Computed values

DFT (PBE) gives a 2D slab of Hf₃S₄Se₂ a CBM depth below vacuum of 5.05 eV.

HSE06@PBE gives a (0 0 1)-oriented monoclinic Si surface [C2/m] (d_slab = 11.0 Å, hydrogen termination) a CBM depth below vacuum of 3.61 eV.

revPBE+D3(BJ) predicts that a (1 0 0)-oriented β-Ga₂O₃ surface (6.0 Å thin film) has a CBM depth below vacuum of 4.67 eV. When the (100) surface of Ga2O3 (C2/m) is measured, the electron affinity is 4 eV (single crystal, (100) face, photoemission spectroscopy).

DFT (r2SCAN) predicts that the (100) surface of BiSbSe3 [Pnma] (5.8 Å film) has a CBM depth below vacuum of 4.43 eV.

DFT-LDA predicts that a (0 1 0)-oriented orthorhombic Hg₂ZnTe₃ surface [Imm2] (20.0 Å thin film) has a CBM depth below vacuum of 4.67 eV.

hybrid DFT (HSE06) predicts that a 2D slab of alpha-GaGeTe (1L nanosheet) has a CBM depth below vacuum of 3.77 eV.

HSE06@PBE gives a 2D slab of monoclinic BiSbS₃ [Cm] (1L nanosheet) (remark: doubtful) a CBM depth below vacuum of 4.87 eV.

PBEsol+D3 gives a 2D slab of monoclinic BiSbTe₃ [P2/m] (2-layer-thick film) a CBM depth below vacuum of 4.36 eV.

revPBE gives a (112̄0)-oriented rhombohedral BeGeAs₂ surface [R3m] (3.8 Å thin film) a CBM depth below vacuum of 4.14 eV.

PBE+D3(BJ) predicts that a sheet of 3R-MoS2 [R3m] (4 layers) (remark: doubtful) has a CBM depth below vacuum of 4.17 eV. Experiment gives MoS2 (P63/mmc) an electron affinity of 4 eV.

DFT (r2SCAN) predicts that a (112̄0)-oriented trigonal BeZn₂SSe₂ surface [P3m1] (3.8 Å thin film) has a CBM depth below vacuum of 2.81 eV.

DFT (r2SCAN) gives the (110) surface of zinc-blende SiGe [F-43m] (11.9 Å film, hydrogen-capped) a CBM depth below vacuum of 3.40 eV.

DFT (PBEsol) gives a (1 0 0)-oriented tetragonal Cd₂MgSe₃ surface [I4̄m2] (6.4 Å thin film) a CBM depth below vacuum of 3.98 eV.

DFT (PBEsol) predicts that a (1 1 0)-oriented tetragonal Mg₃ZnO₄ surface [P4/mmm] (6.3 Å thin film) has a CBM depth below vacuum of 2.46 eV.

DFT-LDA gives a 2D slab of monoclinic In₂SeS [Cm] (2-layer-thick film) (remark: doubtful) a CBM depth below vacuum of 5.10 eV.

DFT-LDA gives a (101̄0)-oriented trigonal Mg₃SSe₂ surface [P3̄m1] (9.8 Å thin film) a CBM depth below vacuum of 4.05 eV.

HSE06@PBE predicts that the (100) surface of Ge4S3Se5 [C2] (15.3 Å film) has a CBM depth below vacuum of 4.09 eV.

HSE06@PBE gives the (11-20) surface of InGaN2 [P3m1] (6.7 Å film) a CBM depth below vacuum of 4.37 eV.

HSE06@PBE gives a (112̄0)-oriented rhombohedral InAlO₃ surface [R3c] (10.4 Å thin film) a CBM depth below vacuum of 4.64 eV.

DFT (r2SCAN) gives a 2D slab of SiS₂ a CBM depth below vacuum of 3.00 eV.

r²SCAN+D3(BJ)-ATM gives a 2D slab of orthorhombic Ti₄N₄Cl₃Br [Fmm2] (1L nanosheet) (remark: doubtful) a CBM depth below vacuum of 5.90 eV.

DFT (r2SCAN) predicts that a (1 1 0)-oriented zinc-blende SnC surface (d_slab = 7.1 Å, hydrogen termination) has a CBM depth below vacuum of 2.30 eV.

DFT (PBE) predicts that a (0 0 1)-oriented monoclinic SnGe₅ surface [C2/m] (d_slab = 10.7 Å, hydrogen termination) has a CBM depth below vacuum of 4.09 eV.

revPBE+D3(BJ) gives a (112̄0)-oriented trigonal Cd₂AsCl surface [P3m1] (4.4 Å thin film) a CBM depth below vacuum of 3.42 eV.

DFT (PBE) predicts that the (11-20) surface of MgZnO2 [R-3m] (7.4 Å film) has a CBM depth below vacuum of 3.49 eV.

DFT-LDA gives the (11-20) surface of Al2AsSb [R3m] (18.7 Å film) a CBM depth below vacuum of 4.55 eV.

DFT (PBE) predicts that the (001) surface of Zn2Te3O8 [C2/c] (17.3 Å film) has a CBM depth below vacuum of 2.53 eV.

DFT (r2SCAN) predicts that a (112̄0)-oriented hexagonal Ge₃C surface [P6̄m2] (9.1 Å thin film) has a CBM depth below vacuum of 4.42 eV.

DFT-LDA gives a (0 0 1)-oriented m-HfO₂ surface (5.2 Å thin film) a CBM depth below vacuum of 3.30 eV. Measurements on HfO2 (phase not stated) find an electron affinity of 2.7 eV.

DFT (PBE) gives a (1 1 0)-oriented orthorhombic SiGeO₄ surface [C222₁] (5.0 Å thin film) (remark: doubtful: the cells may differ in a second way, such as a distortion that only some of them made, so their differences needn't come from the stated change) a CBM depth below vacuum of 4.28 eV.

PBE+D3 gives the (010) surface of LiInSe2 [Pna21] (12.8 Å film) a CBM depth below vacuum of 4.24 eV.

PBE0@PBE gives the (11-20) surface of MgZn2S2Se [P3m1] (5.9 Å film) a CBM depth below vacuum of 2.76 eV.